{"formula": "Pt5Nb", "sg": "Cmmm, #65", "xc": "DFT-r2SCAN", "V/N [Å³/atom]": 15.6}
{"formula": "NaCu3S3", "sg": "R-3", "xc": "DFT-r2SCAN", "V/N [Å³/atom]": 18.0}
{"formula": "AuK3Si4", "sg": "Pmmn, #59", "xc": "DFT-r2SCAN", "V/N [Å³/atom]": 29.2}
{"formula": "ZrIn2Se3", "sg": "P21/m, #11", "xc": "DFT-r2SCAN", "V/N [Å³/atom]": 28.5}
{"formula": "AlGa2N3", "sg": "Cmc21, #36", "xc": "DFT-r2SCAN", "V/N [Å³/atom]": 11.0}
{"formula": "MnBa2S3", "sg": "Pnma, #62", "xc": "r2SCAN+rVV10", "V/N [Å³/atom]": 26.9, "experiment": "volume = 26.93 Å³/atom (diffraction)"}
{"formula": "HgMg4S5", "sg": "Cmc21, #36", "xc": "DFT-r2SCAN", "V/N [Å³/atom]": 23.3}
{"formula": "antiperovskite TlTi3C", "xc": "DFT-r2SCAN", "V/N [Å³/atom]": 15.3}